DFT results

rhombohedral InScBi₂O₆ (R3) was studied in r2SCAN, where its average volume per atom equals 14 Å3/atom. orthorhombic Sb₂S₂BrCl (Pmn2₁) was studied in HSE06+D3, where its average volume per atom equals 25 Å3/atom. orthorhombic tin dibromide (Pnma) was studied in r²SCAN+rVV10, where its average volume per atom equals 31 Å3/atom. orthorhombic BeThLaSi₃ (Imm2) was studied in r²SCAN+rVV10, where its average volume per atom equals 20 Å3/atom. Within HSE06, monoclinic yttrium oxytungstate is found to have an average volume per atom of 12 Å3/atom. In the lab, Y2WO6 (P212121) shows a volume of 12.98 Å³/atom (diffraction). orthorhombic HgAg₂ (Immm) was studied in r2SCAN, where its average volume per atom equals 19 Å3/atom. delta-niobium(III) nitride was studied in r2SCAN, where its average volume per atom equals 11 Å3/atom. When it is measured, the volume is 10.52 Å³/atom (diffraction). caesium silver antimony bromide double perovskite (Fm3̄m) was studied in r²SCAN+rVV10, where its average volume per atom equals 34 Å3/atom. pyrite-type palladium diarsenide was studied in r2SCAN, where its average volume per atom equals 18 Å3/atom. In experiments on PdAs2 (Pa-3), the volume is 17.87 Å³/atom (diffraction). tetragonal NiK₂F₅ (P4/mmm) was studied in r²SCAN+U, where its average volume per atom equals 16 Å3/atom. hexagonal Sn₂Mo₃Ti₃B (P6̄2m) was studied in r2SCAN, where its average volume per atom equals 16 Å3/atom. rhombohedral Cs₂BrCl₅ (R3̄m) was studied in HSE06, where its average volume per atom equals 35 Å3/atom.